| Formula | Space group | System | experiment | Method | Remark | Result |
|---|---|---|---|---|---|---|
| Mn2Ca2O2SSe | P1 | - | - | DD-RSH-CAM | - | theoretical maximum gap around the Fermi energy 3.731 eV; theoretical gap between the highest occupied and lowest unoccupied levels 3.731 eV; largest local magnetic moment (spin contribution) 4.263 μ_B |
| Tl3TeO3F3 | R3 | - | - | PBEsol | - | theoretical maximum gap around the Fermi energy 2.300 eV; theoretical gap between the highest occupied and lowest unoccupied levels 2.300 eV |
| HgRbSbSe3 | P21/c | In_Hg, 1 out of 4 | undoped HgRbSbSe3 (P21/c): band gap 1.7 eV (powder, diffuse reflectance) | HSE06 | doubtful: the k-mesh, or the interpolation on it, may be too coarse | theoretical maximum gap around the Fermi energy 1.102 eV |
| SnZn2GeN4 | Pmn21 | S_N (site 1 of 3), 1 out of 16 | - | HSE06 | - | theoretical maximum gap around the Fermi energy 1.632 eV; theoretical gap between the highest occupied and lowest unoccupied levels 0.000 eV |
| AlInB4N6 | P3m1 | - | - | HSE06 | - | theoretical maximum gap around the Fermi energy 1.241 eV; theoretical gap between the highest occupied and lowest unoccupied levels 1.241 eV |
| K2MgC2O6 | R-3m | neutral Mg vacancy, 44-atom cell | - | PBEsol0 | - | theoretical maximum gap around the Fermi energy 6.024 eV; theoretical gap between the highest occupied and lowest unoccupied levels 0.746 eV; net spin magnetisation per cell 2 μ_B; largest local magnetic moment (spin contribution) 0.092 μ_B |
| CuAg2AsSe4 | I-4 | Sn_As, 1 out of 5 | - | HSE06 | - | theoretical maximum gap around the Fermi energy 0.531 eV; theoretical gap between the highest occupied and lowest unoccupied levels 0.000 eV |
| In4CdMgO8 | C2/m | - | - | PBEsol | - | theoretical maximum gap around the Fermi energy 0.374 eV; theoretical gap between the highest occupied and lowest unoccupied levels 0.374 eV |
| ZnCdMg2O4 | I-42m | - | - | HSE06 | - | theoretical maximum gap around the Fermi energy 2.989 eV; theoretical gap between the highest occupied and lowest unoccupied levels 2.989 eV |
| copper selenophosphate | Pmn21 | Nb_Cu (site 1 of 2), 1 out of 12 | undoped Cu3PSe4 (Pmn21): band gap 1.35 eV (optical band gap) | HISS+SOC | - | theoretical maximum gap around the Fermi energy 1.029 eV; theoretical gap between the highest occupied and lowest unoccupied levels 1.029 eV |
| InKCl3 | R3 | Br_Cl (site 2 of 2), 16.7% Br substitution | - | LDA | - | theoretical maximum gap around the Fermi energy 1.443 eV; theoretical gap between the highest occupied and lowest unoccupied levels 1.443 eV |
| tetradymite Bi2Te2S | - | - | band gap 0.22 eV (polycrystal, from the Seebeck coefficient against temperature) | HSE06+D3(BJ) | - | theoretical maximum gap around the Fermi energy 0.754 eV; theoretical gap between the highest occupied and lowest unoccupied levels 0.754 eV |
| In2CuAgSe2Te2 | C2 | neutral Se_i, periodic cell with 32 atoms | - | HSE06 | - | theoretical maximum gap around the Fermi energy 0.958 eV; theoretical gap between the highest occupied and lowest unoccupied levels 0.958 eV |
| Hg3Cd4SeTe6 | P1 | neutral V_Te (site 3 of 6), periodic cell with 28 atoms | - | HSE12 | - | theoretical maximum gap around the Fermi energy 1.577 eV; theoretical gap between the highest occupied and lowest unoccupied levels 1.577 eV |
| BaMgB2O5 | C2 | - | - | DSH | - | theoretical maximum gap around the Fermi energy 8.509 eV; theoretical gap between the highest occupied and lowest unoccupied levels 8.509 eV |
| AlRbC2O6 | R-3 | - | - | HSE06 | - | theoretical maximum gap around the Fermi energy 6.752 eV; theoretical gap between the highest occupied and lowest unoccupied levels 6.752 eV |
| GeBi2Te4 | R-3m | Si substituting for Bi, 1 in 8 | undoped GeBi2Te4 (R-3m): band gap 0.2 eV (0 K) | r²SCAN+rVV10 | - | theoretical maximum gap around the Fermi energy 0.514 eV; theoretical gap between the highest occupied and lowest unoccupied levels 0.000 eV |
| AuLaOS | P21 | N_O (site 2 of 2), 1 out of 8 | - | AM05 | - | theoretical maximum gap around the Fermi energy 2.091 eV; theoretical gap between the highest occupied and lowest unoccupied levels 0.000 eV |
| CsLaIn2I6 | R3 | Cd substituting for In (site 1 of 2), 25% Cd | - | r2SCAN | - | theoretical maximum gap around the Fermi energy 1.149 eV; theoretical gap between the highest occupied and lowest unoccupied levels 0.398 eV |
| CuMgKS2 | P-1 | P_S, 1 out of 12 | - | HSE06 | - | theoretical maximum gap around the Fermi energy 1.949 eV; theoretical gap between the highest occupied and lowest unoccupied levels 1.208 eV; net spin magnetisation per cell 1 μ_B; largest local magnetic moment (spin contribution) 0.260 μ_B |
| thortveitite-type indium germanate | - | Si_Ge, 10% Si substitution | undoped In2Ge2O7 (C2/m): band gap 4.43 eV | DSH | - | theoretical maximum gap around the Fermi energy 5.537 eV; theoretical gap between the highest occupied and lowest unoccupied levels 5.537 eV |
| Cu2K4PSb | Amm2 | Cs_K (site 1 of 2), 1 out of 16 | - | HSEsol | - | theoretical maximum gap around the Fermi energy 1.728 eV; theoretical gap between the highest occupied and lowest unoccupied levels 1.728 eV |
| Na2Ga2GeS6 | Fdd2 | - | band gap 3.1 eV | HSE06 | - | theoretical maximum gap around the Fermi energy 3.865 eV; theoretical gap between the highest occupied and lowest unoccupied levels 3.865 eV |
| Cu2K4AsSb | Amm2 | neutral K_i, periodic cell with 32 atoms | - | HSE06 | - | theoretical maximum gap around the Fermi energy 1.402 eV; theoretical gap between the highest occupied and lowest unoccupied levels 0.000 eV |
| MoV2TiO10 | P4 | neutral v_O (next to 1 Mo), periodic cell with 28 atoms | - | DD-PBE0 | doubtful | theoretical maximum gap around the Fermi energy 1.575 eV |
| tetragonal strontium titanate | - | H_O (6-fold site), 1 out of 24 | SrTiO3 (perovskite, I4/mcm): band gap 3.25 eV (single crystal, 8 K, time-gated photoluminescence) | HSE06 | - | theoretical maximum gap around the Fermi energy 3.200 eV; theoretical gap between the highest occupied and lowest unoccupied levels 0.000 eV |
| Ga2Al2PAs3 | Pmm2 | - | - | HSEsol | - | theoretical maximum gap around the Fermi energy 1.877 eV; theoretical gap between the highest occupied and lowest unoccupied levels 1.877 eV |
| NiTiHfSi2 | I-4m2 | Zr_Hf, 1 out of 5 | - | PBE0-1/3 | doubtful | theoretical maximum gap around the Fermi energy 0.835 eV; theoretical gap between the highest occupied and lowest unoccupied levels 0.835 eV |
| RhNiF6 | R-3 | neutral V_F, periodic cell with 32 atoms | - | HISS | doubtful | theoretical maximum gap around the Fermi energy 1.707 eV |
| ZnHg2Cd2S5 | I-4m2 | As_S (next to 2 Hg and 2 Zn), 4% As substitution | - | HSE06 | - | theoretical maximum gap around the Fermi energy 1.180 eV; theoretical gap between the highest occupied and lowest unoccupied levels 0.000 eV |
| pyrite-type PbO2 | Pa-3 | Ni substituting for Pb, 1 in 8 | undoped PbO2 (β, P42/mnm): optical gap 1.7 eV | HSE03 | - | theoretical maximum gap around the Fermi energy 0.439 eV; theoretical gap between the highest occupied and lowest unoccupied levels 0.439 eV |
| MgSnO2 | Fmm2 | - | - | rVV10 | - | theoretical maximum gap around the Fermi energy 2.307 eV; theoretical gap between the highest occupied and lowest unoccupied levels 2.307 eV |